First-principles data

We ran r²SCAN on LaCu2O4 (I41/a) and found that its cell volume per atom is 12.0 Å^3/atom.
We ran r²SCAN on SrI2 (Pnma) and found that its cell volume per atom is 43.9 Å^3/atom. As measured, it has a volume of 42.38 Å³/atom (diffraction).
When CaTh2Ni2 (P63/mmc, #194) is calculated with r2SCAN+rVV10, the cell volume per atom is 27.9 Å^3/atom.
When Mn3Ni2Al (P4/mmm, #123) is calculated with r²SCAN, the cell volume per atom is 12.9 Å^3/atom.
When Lu2ZnTiO6 (R3, #146) is calculated with r²SCAN, the cell volume per atom is 11.9 Å^3/atom.
We ran GGA-PBE on Ta4W3Os2 (C2/m) and found that its cell volume per atom is 16.6 Å^3/atom.
We ran GGA-PBE on K3SbSe4 (R3c, #161) and found that its cell volume per atom is 34.1 Å^3/atom. In the lab, it shows a volume of 31.74 Å³/atom (diffraction).
We ran r²SCAN on CaMoN2 (P-6m2, #187) (spin-unpolarized) and found that its cell volume per atom is 11.2 Å^3/atom.
When La2CdIrO6 (P21/c) is calculated with GGA-PBE, the cell volume per atom is 13.9 Å^3/atom.
When Rb2KYBr6 (P21/c, #14) is calculated with r2SCAN+rVV10, the cell volume per atom is 34.9 Å^3/atom.
We ran LAK on K2Mg3SiP4 (C222, #21) and found that its cell volume per atom is 24.2 Å^3/atom.
We ran r²SCAN on Eu2HOBr (Cmme, #67) and found that its cell volume per atom is 21.0 Å^3/atom.
We ran r²SCAN on Li4ZrO4 (Cmcm) and found that its cell volume per atom is 10.6 Å^3/atom.
When Ag12Te5S2 (P6/mmm, #191) is calculated with GGA-PBE, the cell volume per atom is 23.2 Å^3/atom.
When ZnB2O4 (P21/c) is calculated with r²SCAN, the cell volume per atom is 8.4 Å^3/atom.
When Rb4(O2)Br2 (I4/mmm, #139) is calculated with r2SCAN+rVV10, the cell volume per atom is 31.9 Å^3/atom.
When PdHg (Cmcm, #63) is calculated with r²SCAN, the cell volume per atom is 18.2 Å^3/atom. As measured, PdHg (P4/mmm) has a volume of 16.91 Å³/atom (diffraction).
We ran r2SCAN+U+rVV10 on Cs2HgCrCl6 (I4/mmm) and found that its cell volume per atom is 28.3 Å^3/atom.
We ran r2SCAN+rVV10 on CsSnBr3 (Pna21, #33) and found that its cell volume per atom is 38.0 Å^3/atom.
We ran GGA-PBE on TlFeCl4 (Ama2, #40) and found that its cell volume per atom is 34.4 Å^3/atom.
When Ca3Ti4F22 (P2) is calculated with r2SCAN+U, the cell volume per atom is 16.5 Å^3/atom.
When MnNbI6 (Pnnm) is calculated with r2SCAN+U+rVV10, the cell volume per atom is 36.7 Å^3/atom.
We ran PBE+U on SrMn2O4 (Ama2, #40) and found that its cell volume per atom is 12.3 Å^3/atom.
We ran r2SCAN+rVV10 on Tl2C15F2 (P1, #1) and found that its cell volume per atom is 11.8 Å^3/atom.